ZrGeSi4N8 (space group #6) by DFT (PBE) -> calculated band gap 2.48 eV
Ti2NbAl9 (space group C2/m) by DFT (PBEsol) -> N(E) within ~0.4 eV of E_F 0.359 states/eV per atom
CoFe (space group #65), -1% [001] uniaxial strain by DFT (PBEsol) (remark: doubtful) -> N(E) within ~0.2 eV of E_F 0.905 states/eV per atom, average Fermi velocity 3.455 10⁵ m/s, total energy per atom referenced to zero strain 0.948 meV atom⁻¹
SnGeBi2Te5 (space group #160), (0001) biaxial strain, ε_∥ = +2.4%, ε_⊥ = 0 by rev-vdW-DF2 -> mean nearest-neighbour (NN) spacing 3.059 Å, minimum first-shell distance around Te 2.916 Å, distance from tellurium to the furthest atom in its first coordination sphere 3.328 Å
BaHg2Si2Se7 (space group #7), (001) biaxial strain, ε_∥ = +3%, ε_⊥ = 0 by DFT (PBEsol) (remark: doubtful) -> orientationally averaged effective hole mass (harmonic average) 1.108 m₀
molybdenum iron boride (space group #127) by PBEsol+SOC -> net magnetic moment μ 0.35 Bohr magnetons per atom
indium(II) telluride (space group #194) by GW (G0W0@PBE) (remark: doubtful: the step to a band edge, which was taken from another method's bands, may not hold here) -> calculated band gap 0.65 eV [experimental value: InTe (P63/mmc): band gap = 1.8 eV (film, 2 layers, scanning tunnelling spectroscopy)]
RbVBr3 (space group #194), using the RbVCl3 cell parameters by DFT (PBE) -> maximum spin magnetic moment on a single atom 2.584 μ_B [experimental value: unstrained RbVBr3 (P63/mmc): ordered moment = 1.53 μB (for V, neutron diffraction)]
IrPt2NiSi4 (space group #6) by MACE-MPA-0 (machine-learned potential) -> Hill shear modulus 78.70 GPa, isotropic Young's modulus in the Voigt–Reuss–Hill (VRH) scheme 206.5 GPa
MgCdTe2 (space group #122) by HSE06@PBE -> calculated min. direct gap 2.155 eV
SrPbAsI (space group #25) by HSE06@PBE -> calculated min. direct gap 1.663 eV
ReO3-type tungstic oxide, -0.8% [001] uniaxial strain by DFT (LDA) (remark: doubtful) -> lowest optical phonon frequency at Γ (imaginary shown as negative) -254.5 1/cm
HfTiN2 (space group C2/m) by WC -> N(E) within ~0.2 eV of E_F 0.397 states/eV per atom
manganese monosulfide (space group #166), +3.6% (0001) biaxial strain by DFT (PBEsol) (remark: doubtful) -> total energy per atom referenced to zero strain 16.63 meV atom⁻¹
WMo3Se8 (space group #187), -1% [1-100] uniaxial strain by PBE+D3(BJ) -> volume per atom 19.6 Å3/atom
molybdenum trisulphide, 2D sheet, under an in-plane biaxial strain of +0.5% by hybrid DFT (HSE06) -> calculated band gap 1.05 eV
K4CdP2 (space group #166), +1% [0001] uniaxial strain by DFT (LDA) -> total energy per atom referenced to zero strain 0.410 meV atom⁻¹, uniaxial stress (tension positive) 0.432 GPa
ZrHf3Si4 (space group #6), -2.4% (001) biaxial strain by DFT (PBE) -> distance from zirconium to the furthest atom in its first coordination sphere 2.923 Å, strain perpendicular to the (001) plane 2.128 %
HfZrSi2O8 (space group #119), +2.4% strain along [100], no Poisson relaxation by DFT (PBE) -> low-frequency dielectric constant 13.8
KLiS (space group P63/mmc) by DFT (PBEsol) -> formation energy from the elements -1.20 eV per atom
InGa2AlP4 (space group Pm), +2% uniaxial strain along [001] by MACE-MPA-0 (machine-learned potential) -> total energy per atom referenced to zero strain 2.815 meV atom⁻¹, uniaxial stress (tension positive) 2.023 GPa
ZrSi3O8 (space group #65) by B3LYP -> calculated min. direct gap 5.119 eV
NbMoRuCo (space group Pmmm) by PET-OMat-S (machine-learned potential) -> formation energy from the elements 0.00 eV per atom
InTlBi2 (space group #156), under an applied pressure of 6 GPa by DFT (PBE) -> calculated band gap 0.00 eV
CdZnBr2I2 (space group #25) by r2SCAN+D4 -> volume per atom 34.7 Å3/atom
TiPt3Si4 (space group Pm), at 1.5 GPa by PET-OMAD-S (machine-learned potential) -> volume per atom 14.8 Å3/atom
V6PN2 (space group #162), P-31m ordered phase, 67% dissimilar pairs by MS2 -> N(E) within ~0.4 eV of E_F 0.616 states/eV per atom
CoAlNi (space group #156) by EAM (force field) (remark: doubtful: it relaxed to a cell whose proportions differ from the given one's by over 8%) -> bulk elastic modulus 88 GPa
HfC (space group P3m1) by PET-OMat-S (machine-learned potential) -> lowest optical phonon frequency at Γ (imaginary shown as negative) -162.4 1/cm
Mo3FeN4 (space group #10), +3% [010] uniaxial strain by RPBE -> net magnetic moment μ 0.35 Bohr magnetons per atom
NiCuAl (space group #156) by DFT (PBE) -> Fermi-level density of states 0.513 states/eV per atom, average Fermi velocity 5.138 10⁵ m/s
ZnTlGaO4 (space group #160), under an applied pressure of 1.5 GPa by DFT (PBEsol) -> volume per atom 12.2 Å3/atom